Simulation summary

alpha-cristobalite silica (uniaxially strained by -1% along [110]) was studied in GGA-PBE (remark: without LO-TO splitting), where its highest optical phonon frequency at Γ equals 1172 cm⁻¹. Experimentally, unstrained SiO2 (P41212) has a highest zone-centre phonon of 1196 cm⁻¹ (powder, infrared spectroscopy).

Within PBE+U, Rb2V2CrO7 (P-42_1m, No. 113) is found to have a largest atomic spin magnetic moment of 3.640 Bohr magnetons.